First-principles data

We ran revTPSS on Ge1 Mg2 Te4 (space group I-42m) and found that its volume is 34.7 Å^3/atom.

We ran PET-MAD-S 1.6+D3(BJ) (machine-learned potential) on N2 O1 Ta1 Y1 (space group P4mm) (remark: doubtful: it relaxed to a cell whose proportions differ from the given one's by over 8%) and found that its volume is 13.4 Å^3/atom.

In experiments on Al (Fm-3m) at ambient pressure, the volume is 16.41 Å³/atom (diffraction). When body-centered cubic Al (pressurized to 2.5 GPa) is calculated with SCAN, the volume is 16.2 Å^3/atom.

We ran mBEEF on As1 Ca1 Fe1 P1 Rh1 (space group Imm2) and found that its volume is 16.7 Å^3/atom.

We ran r²SCAN on Co2 Ir12 Ru1 (space group I4/m) and found that its volume is 13.9 Å^3/atom.

When Al1 As2 Ga3 P2 (space group Fmm2) ((100)-plane biaxial strain: +0.5%) is calculated with PET-MAD-S 1.6+D3(BJ) (machine-learned potential), the volume is 21.4 Å^3/atom.

We ran GGA-PBEsol on C2 Ta1 Ti2 (space group P6₃/mmc) and found that its volume is 12.5 Å^3/atom.

When Fe1 Ga1 Ir1 Pd1 (space group F-43m) is calculated with r2SCAN+rVV10, the volume is 13.8 Å^3/atom.